Computed values

Ge₂SiN₄ [P2₁/m, #11] by PBE → mean atomic volume 12 Å^3/atom
W₃MoS₈ [Imm2, #44], neutral sulfur-site vacancy (site 1 of 4), supercell of 24 atoms by GFN1-xTB (tight binding) → theoretical largest energy gap near the Fermi level 0.280 eV, theoretical E_LUMO − E_HOMO 0.280 eV [experiment: Mo0.25W0.75S2 (alloy, P63/mmc): band gap 2.27 eV (1 layer, 300 K, scanning tunnelling spectroscopy)]
orthorhombic PtSi by PBE+rVV10L → density of electronic states g(E) within roughly 0.2 eV on either side of the Fermi level 0.234 states/eV per atom
trigonal IrTe₂, niobium replacing iridium, doped with 11.1% niobium by PBE+D3(BJ) → lattice constant a 3.904 Å, c-axis lattice parameter 5.497 Å, average distance from the impurity site to the 6 nearest atoms 2.791 Å, per-atom volume change ΔV/V_0 1.899 %
Ir2P [Fm-3m], (111) surface, 9.7 Å film by PBE → mean nearest-neighbour distance 2.396 Å, vertical distance between the film's topmost and bottommost nuclei 7.869 Å, closest atom–atom distance 2.389 Å
Zn₃Mg₂O₅ [Imm2, #44], neutral zinc-site vacancy (site 1 of 2), supercell of 30 atoms by PBEsol → cell spin magnetic moment 2 μB, max. atomic spin moment m_s 0.278 μB
CuIr(110) surface [P4/mmm, #123], t_film = 3.8 Å by PBE → theoretical energy band gap 0.0 eV
Mg3P2 [P-3m1], (11-20) surface, 12.4 Å film by PBEsol → VBM depth below vacuum 4.3 eV
MoWSe₂S₂ [P6̄m2, #187], neutral sulfur-on-tungsten antisite, supercell of 24 atoms by LDA (remark: doubtful) → theoretical largest energy gap near the Fermi level 0.225 eV [experiment: MoWSe2S2 (alloy, P63/mmc): optical gap 1.74 eV (nanostructure, UV-Vis absorbance)]
Co₄FeMn₃B₄ [Amm2, #38] by PET-OMat-S (machine-learned potential) → heat of formation -0.3 eV/atom
Al₂Ga₂N₂AsP [P2, #3], silicon replacing phosphorus, 1 of 4 replaced by PET-OMAD-S (machine-learned potential) → substitutional energy 1.7 eV
GaIn₅PSb₅ [Cm, #8] by PBE → lattice constant a 15.11 Å, unit-cell parameter b 4.565 Å, c-axis lattice parameter 12.92 Å, D_calc 5.293 g cm⁻³, mean nearest-neighbour distance 2.720 Å, lattice angle β of the conventional cell 115.3 deg
β-Sn-type InSb(100) surface, t_film = 14.5 Å by LDA → density of electronic states g(E) within roughly 0.2 eV on either side of the Fermi level 0.467 states/eV per atom
GeBi2Te4 [R3m], sheet, 2 layers by vdW-DF2 (remark: doubtful) → work function 4.5 eV
Sn₂AuPd(101̄0) surface [P3̄m1, #164], t_film = 3.7 Å by r2SCAN (remark: doubtful: it includes the strain energy of another functional's geometry) → surface energy 0.7 J/m2
MoWSe₄ [C2/m, #12], 2D sheet, 1 layer thick by PET-OMAD-S (machine-learned potential) (remark: doubtful: it includes the strain energy of another functional's geometry) → heat of formation -0.6 eV/atom
W₂Se₃S [Cm, #8], 2D sheet, 1 layer thick by LDA → electron affinity χ 4.0 eV
B2CTe, Sb substituting for Te in a sheet, 25% Sb by PBEsol (remark: doubtful: differences from other cells or methods may come from unequal k-meshes, smearings or other settings) → work function 3.2 eV
Ge₃Si₃N₈ [P6̄, #174], neutral silicon-on-nitrogen antisite (next to 2 Ge and 1 Si), supercell of 28 atoms by r2SCAN → mean radial displacement of the defect's first coordination shell (positive outward) 0.075 Å, greatest distance moved by any host atom 0.255 Å
ReW₆ [C2/m, #12] by r²SCAN+rVV10 → heat of formation 0.0 eV/atom
InS [P6₃/mmc, #194], 2D sheet, 1 layer thick by HSEsol → VBM depth below vacuum 7.0 eV
3R-MoTe₂, 2D sheet, 2 layers thick by rev-vdW-DF2 (remark: doubtful) → electron affinity χ 4.1 eV [experiment: MoTe2 (P63/mmc): electron affinity 4.14 eV (film, 5.6 nm, UPS valence edge combined with the Tauc gap)]
AlCo₂Fe₃ [P4/mmm, #123] by MACE-MPA-0 (machine-learned potential) (remark: without LO-TO splitting) → highest optical phonon frequency at Γ 304 cm⁻¹
TiLaSi₂ [Pmn2₁, #31] by LDA → theoretical energy band gap 0.0 eV